DFT results

When InAlB₂N₄ (Cm) is calculated with HSE06@PBE, the calculated bandgap energy is 2.20 eV.
When the (010) surface of Cu2GeSe3 (Cc) (17.9 Å film) is calculated with r2SCAN, the calculated bandgap energy is 0.26 eV. As measured, bulk Cu2GeSe3 (Cc) has a band gap of 0.81 eV (300 K, optical absorption edge).
We ran revPBE+D3(BJ) on SnPbO₂ (P4/nmm) and found that its calculated bandgap energy is 0.52 eV.
When the (001) surface of ZrSnO4 (I41/amd) (5.2 Å film) is calculated with PBEsol, the calculated bandgap energy is 0.00 eV.
We ran LDA on the (100) AlIn₂As₂Sb surface (Imm2) (d_slab = 4.4 Å) and found that its calculated bandgap energy is 1.32 eV.
When a freestanding sheet of Pt₂Sn₂Se₃S₅ is calculated with HSE06, the calculated bandgap energy is 1.69 eV.
We ran r2SCAN+rVV10 on Sn₂HfS₆ (R-3) and found that its calculated bandgap energy is 0.79 eV.
We ran PBEsol on AlMn₂Y₂Sb (Amm2) and found that its calculated bandgap energy is 0.00 eV.
We ran HSE03 on Ga₃Al₃In₂As₈ (C2) and found that its calculated bandgap energy is 1.12 eV.
We ran PBE0@PBE on the (010) Ta₂O₅ surface (Cmmm) (d_slab = 13.0 Å) and found that its calculated bandgap energy is 3.48 eV. Experimentally, bulk Ta2O5 (phase not stated) has a band gap of 3.9 eV.
When GaIn₂AlP₃As (P1) is calculated with PBE+D3, the calculated bandgap energy is 1.00 eV.
We ran PW91 on FeCo (Cmme) and found that its calculated bandgap energy is 0.00 eV. Measurements on FeCo (phase not stated) find a band gap of 0 eV (metallic, no gap).
When MoNbTe₄ (P-6m2) is calculated with HSE06, the calculated bandgap energy is 0.00 eV.
When the (100) surface of Ga3PAsSb (Imm2) (6.0 Å film) is calculated with HSEsol, the calculated bandgap energy is 0.00 eV.
When NaLiTaNbO6 (R3) is calculated with vdW-DF-cx, the calculated bandgap energy is 3.16 eV.
When CdPd₂La₂ (P4/mbm) is calculated with PBEsol, the calculated bandgap energy is 0.00 eV.
When the (100) ThGe₂ surface (Cmmm) (d_slab = 4.0 Å) is calculated with PBEsol, the calculated bandgap energy is 0.00 eV.
We ran PBE on the (010) NiFe₅ surface (Cmmm) (d_slab = 6.0 Å) and found that its calculated bandgap energy is 0.00 eV.
When a sheet of InGaSe2 (P-3m1) (3 layers) is calculated with rev-vdW-DF2, the calculated bandgap energy is 0.74 eV.
When the (10-10) Ca₂NH surface (P-3m1) (d_slab = 9.0 Å) is calculated with HSE06@PBE, the calculated bandgap energy is 2.18 eV.
When Cd₈SeSTe₆ (Cm) is calculated with HSE06@PBE, the calculated bandgap energy is 1.17 eV.
When AlInAs₂ (P-3m1) is calculated with r2SCAN+D4, the calculated bandgap energy is 0.00 eV.
We ran PBEsol on a (0001)-oriented slab of Gd₂O₃ (~12 Å thick) and found that its calculated bandgap energy is 2.99 eV.
When Cs₂NbSbW₂O₁₂ (C2/m) is calculated with PBEsol, the calculated bandgap energy is 2.94 eV.